DFT results

Compound	Space group	Theory	Bulk modulus [GPa]	expt.
Pd8Zr	No. 139	PBEsol	198	-
CO2	No. 166	SevenNet-0+D3(BJ) (machine-learned potential)	15	CO2 (Pa-3): bulk modulus 8 GPa (from measured speeds of sound)
AgRh6Cr	No. 123	PBEsol	257	-
AlNi4Ti5	No. 123	MACE-MPA-0 (machine-learned potential)	136	-